We ran HSE on In2SnTa2O6 [C2/m] and found that its enthalpy of formation is -2.04 eV per atom.
In the lab, Sc2Te3 (Fddd) shows a volume of 29.41 Å³/atom (298 K, diffraction). We ran optB86b-vdW on Sc$_2$Te$_3$ [C2/m] and found that its cell volume per atom is 29.3 Å³/atom.
We ran the Bethe-Salpeter equation for an X-ray absorption spectrum (on r2SCAN's bands) on K$_6$O$_2$Se [P-31m] and found that its BSE-calculated cross-section σ at the first peak of the oxygen K-edge NEXAFS spectrum is 0.90 Mb.
When the (110) ZnNiY$_2$ surface [Fm-3m] (ISPIN = 1) is calculated with r²SCAN, the work function is 3.33 eV.